First-principles data

When orthorhombic ordered Sn0.3Ge0.7 in Imm2 is calculated with DFT (r2SCAN), the a-axis lattice constant is 4.196 Å, the length of lattice vector b is 4.211 Å and the cell length c is 29.88 Å. We ran revTPSS on the point defect Sr(Te)× in monoclinic strontium tellurate in C2/c (24-site supercell) (remark: doubtful) and found that its computed largest spacing between adjacent energy levels near the Fermi level is 1.841 eV. When LuB12 (phase not stated) is measured, the work function is 4.3 eV (compact sample, effective value at 1900 K, thermionic emission). We ran r2SCAN+rVV10 on cubic lutetium dodecaboride(001) surface in Fm-3m (t_film = 3.7 Å) and found that its work function is 6.0 eV. When the point defect Se(S) (site 1 of 2) in rhombohedral BaTi4S8 in R-3m (3.12% Se doping) is calculated with DFT (r2SCAN), the a-axis lattice constant is 6.892 Å, the cell length c is 22.84 Å, the doped-site bond distance d_avg, averaged over the 3 nearest neighbours is 2.577 Å and the relative change in volume per atom is 0.096 %. When tetragonal copper aluminum selenide(101) surface in P42/m (t_film = 8.3 Å) is calculated with PET-MAD-S 1.6 (machine-learned potential), the surface energy σ is 0.4 J/m2. When CuCrS2 (R3m) is measured, a = 3.47, c = 18.632 Å (trigonal layered R3m, ceramic, 300 K, powder XRD). We ran DFT (PBEsol) on rhombohedral copper chromium disulfide in R3m and found that its a-axis lattice constant is 3.462 Å and its cell length c is 18.12 Å. When tetragonal Sc3Pd2Zn in P4/mmm is calculated with DFT (PBEsol), the computed E_gap is 0.0 eV. When the point defect Sr(Ba) in K2NiF4-type dibarium stannate (1/10 substitution) is calculated with hybrid DFT (HSE06), the ΔE_sub is 0.0 eV. We ran DFT-LDA on tetragonal YZr2N3(001) surface in I4/mmm (t_film = 13.9 Å) (remark: doubtful) and found that its work function is 2.8 eV. When the point defect Te(I) in orthorhombic RaBiO2I in Cmcm (1/8 substitution) is calculated with DFT (PBEsol) (remark: doubtful: the cell isn't fully relaxed), the ΔE_sub is 2.5 eV. When monoclinic FeBi2HfO6(010) surface in P21/c (t_film = 6.0 Å) is calculated with DFT (PBEsol), the surface energy σ is 0.7 J/m2. When the point defect Zn(Al) (13-fold site) in β-Mn3Al9Si (1/18 substitution) is calculated with r2SCAN+rVV10 (remark: doubtful: the moment doesn't fit the electron count, so bands are partly filled on this k-mesh), the net spin magnetisation per cell is 10.76 Bohr magnetons and the largest single-site spin moment (m_max) is 2.079 Bohr magnetons. We ran rev-vdW-DF2 on the point defect Hf(Sb)× (next to 3 Hf and 3 Zr) in trigonal HfZr3Sb2P2 in P3m1 (32-site supercell) and found that its near-Fermi-level density of states (DOS, window half-width ≈ 0.4 eV) is 0.480 states/eV per atom. When a sheet of WTe2 in P-6m2 (2 layers) is calculated with HISS, the computed smallest valence-to-conduction band gap at the same k-point is 1.494 eV and the directionally averaged hole effective mass (harmonic mean) is 0.340 m₀. When the point defect Cs(Rb) in monoclinic RbKCuAs in P21/m (1/8 substitution) is calculated with hybrid DFT (HSE06), the computed largest spacing between adjacent energy levels near the Fermi level is 1.743 eV and the computed E_gap (HOMO-LUMO) is 1.743 eV. In experiments on Cs2PoI6 (Fm-3m), a = 11.698 Å (cubic). When cubic Cs2PoI6 in Fm-3m is calculated with DFT (r2SCAN), the a-axis lattice constant is 12.00 Å. We ran DFT (PBEsol) on a neutral Au-on-Ag antisite in Au6Ag2Ge in Cmmm (27-atom cell) (remark: doubtful: the cells may differ in a second way, such as a distortion that only some of them made, so their differences needn't come from the stated change) and found that its near-Fermi-level density of states (DOS, window half-width ≈ 0.4 eV) is 0.308 states/eV per atom. When cubic Fe3As(111) surface in Pm-3m (t_film = 4.1 Å) is calculated with DFT-LDA, the surface energy σ is 1.6 J/m2. We ran hybrid DFT (HSE06) on the (100) surface of Y3ZnN in Cmcm (5.3 Å film) and found that its computed E_gap is 0.0 eV. When orthorhombic Cs2Cu2SSe(010) surface in Amm2 (t_film = 5.4 Å) is calculated with HSE12s, the computed smallest valence-to-conduction band gap at the same k-point is 2.335 eV. We ran MACE-MPA-0 (machine-learned potential) on the point defect Ge(Si) (next to 1 Rh, 1 Si and 7 Y) in triclinic Y3RhSi3 in P-1 (1/12 substitution) and found that its ΔE_sub is -0.1 eV. When rhombohedral BaPdZnAl(11-20) surface in R3m (t_film = 10.9 Å) is calculated with hybrid DFT (HSE06), the near-Fermi-level density of states (DOS, window half-width ≈ 0.2 eV) is 0.548 states/eV per atom. When the point defect V(Ga)× in rhombohedral ordered Ga0.5Al0.5Bi in R3m (28-site supercell) is calculated with DFT (PBEsol), the near-Fermi-level density of states (DOS, window half-width ≈ 0.4 eV) is 0.330 states/eV per atom. When a neutral O vacancy in K2ScRuO6 in Fm-3m (40-atom cell, from the pure elements) is calculated with r2SCAN+rVV10 (remark: doubtful), the energy of formation is 1.8 eV.